{"compound": "ScIrSi3", "space_group": "I4mm", "method": "r2SCAN", "bulk modulus K [GPa]": 139}
{"compound": "periclase (MgO)", "system": "-1.5% (001) biaxial strain, out-of-plane dimension fixed", "method": "rigid-ion Morse (force field)", "strain energy [meV per atom]": 5.710, "average in-plane normal stress (+ tensile, − compressive) [GPa]": -6.708}
{"compound": "GaAlP2", "space_group": "P3m1", "system": "-2% uniaxial strain along [0001]", "method": "PBEsol", "bulk modulus K [GPa]": 90}
{"compound": "cubic ZnSe", "system": "at 1.5 GPa", "method": "PBE", "hole effective mass (harmonic mean over directions) [m_0]": 0.225, "experimental value": "ZnSe (zincblende, F-43m) at ambient pressure: hole mass = 0.6 m_e (300 K)"}
{"compound": "HfTiC2", "space_group": "P4/mmm", "method": "PBE", "density of states within about 0.4 eV of the Fermi energy [states/eV per atom]": 0.163, "mixing energy relative to TiC and HfC in the Fm-3m structure [meV per atom]": 65.14}
{"compound": "rock-salt ScN", "space_group": "Fm-3m", "method": "LDA", "atomic volume [Å^3/atom]": 10.9, "experimental value": "volume = 11.39 Å³/atom (diffraction)"}
{"compound": "InGaPAs", "space_group": "R3m", "method": "PBEsol", "bulk modulus K [GPa]": 67}
{"compound": "ZnO", "space_group": "F-43m", "system": "at 15 GPa", "method": "PET-OMat-S+D3(BJ) (machine-learned potential)", "atomic volume [Å^3/atom]": 11.1, "experimental value": "ZnO (P63mc) at ambient pressure: volume = 11.90 Å³/atom (293 K, diffraction)"}